Simulation summary

Zr3TlC (Pm-3m) by r²SCAN → volume per atom 19.1 Å³/atom
HgIn2O4 (Fd-3m) by HSE06 → calculated band gap 1.62 eV
Mg2Mn2Ta2O9 (P-3c1) by r²SCAN → bulk elastic modulus 162 GPa
beta-zirconium nitride bromide by optB86b-vdW → volume per atom 18.8 Å³/atom [experimental value: ZrNBr (Pmmn): volume = 21.37 Å³/atom (diffraction)]
Sr2NiGe3 (Fmmm) by r²SCAN → formation energy per atom -0.62 eV per atom
Ti5Si4(110) surface (P41212) by GGA-PBEsol → electron work function 4.60 eV
AgCuSe2(100) surface (C2/m) by r²SCAN → electron work function 5.42 eV
zinc orthoarsenate (P21/c) by G0W0 from r²SCAN → calculated G₀W₀ quasiparticle band gap 5.31 eV
Bi2In4S9 (P21/m) by r²SCAN+rVV10, at 300 K with vibrations → vibrationally corrected r²SCAN volume at 300 K 23.71 Å³/atom [experimental value: volume = 23.40 Å³/atom (diffraction)]
LiNiSbO4 (Imma) by HSE06 → volume per atom 11.2 Å³/atom
Ti2AsS (P-6m2) by r²SCAN → D_calc 5.15 g/cm³, E_coh 5.08 eV per atom, electronic DOS g(EF) 0.555 per eV per atom
Au2Cd3(10-10) surface (P-3m1) by r²SCAN → surface energy 0.78 J/m2
ScZr6N8 (Fm-3m), start: r²SCAN by G0W0 from r²SCAN → Z(EF) from r2SCAN-based G0W0 0.73, quasiparticle band narrowing at the Fermi energy (G₀W₀ on top of r²SCAN) -5 %, occupied bandwidth from G₀W₀ on top of r²SCAN 7.28 eV
InSb2Te (P4/mmm), (100) surface by r²SCAN → adsorption energy of intact H2O (r²SCAN) -0.19 eV
Hf2AlN MAX phase (P63/mmc), B_i center by r²SCAN → single-atom boron binding energy in the host 0.05 eV, effective volume of one added boron atom -1.9 Å3, net spin moment change of the simulation cell after inserting one boron atom 0.00 Bohr magnetons
Cu2MgGeO4 (Pmn21), no spin by r²SCAN+U → volume per atom 11.8 Å³/atom